Ti2V3Fe [R-3m], Nb_Ti center, 12.5% Nb substitution by HSE06 → DOS within ~0.4 eV of EF 0.525 states/eV per atom
CoPt3 [P4/mmm] by PBEsol → magnetic moment per atom 0.70 μB per atom [measured: Co0.25Pt0.75 (Pm-3m): saturation moment per atom = 0.61 μB]
Hf4TiV2N7 [R3m], Nb_Hf center (site 4 of 4), 8.33% Nb substitution by PBEsol (remark: doubtful: the cells may differ in a second way, such as a distortion that only some of them made, so their differences needn't come from the stated change) → DOS within ~0.4 eV of EF 0.428 states/eV per atom, spin polarisation in the vicinity of the Fermi level 1.92 %, total spin moment per cell 0.310 μ_B, maximum local spin moment 0.724 μ_B
Mn2CoSb [F-43m], (110) surface, 4.2 Å film by vdW-DF-cx → electron work function 4.41 eV
La6Co2N [C2/m], (110) surface, 7.5 Å film by r²SCAN+rVV10+SOC → DOS within ~0.2 eV of EF 0.977 states/eV per atom
Mg8S6TeSe [I-42m] by WC → average electron effective mass 0.26 m_e
YAgAl [P-6m2] by PBEsol (remark: without LO-TO splitting) → ω_max(Γ) 282 cm-1
SrPdP [P63/mmc] by r²SCAN+SOC → DOS within ~0.2 eV of EF 0.533 states/eV per atom
CsPbF3 [R3c] by r2SCAN → lattice parameter along the a axis 6.895 Å, lattice parameter c 16.06 Å [measured: a = 6.85, c = 16.12 Å (neutron powder diffraction)]
Mg4AlGa3S10 [Cm] by r²SCAN+D3(BJ) → atomic volume 19.7 A^3/atom
IrCo6Ni5 [Cmmm], Pd_Co center (next to 4 Co, 2 Ir and 6 Ni), 1 of 18 replaced by SCAN+rVV10 → DOS within ~0.4 eV of EF 0.817 states/eV per atom, spin polarisation in the vicinity of the Fermi level -54.43 %, total spin moment per cell 44.98 μ_B, maximum local spin moment 2.018 μ_B
HfFeCo4 [F-43m], Au substituting for Co, 1 in 16 by r2SCAN → lattice parameter along the a axis 6.778 Å, mean dopant–neighbour distance over the 6 closest atoms 2.516 Å, relative variation of the volume per atom 3.152 %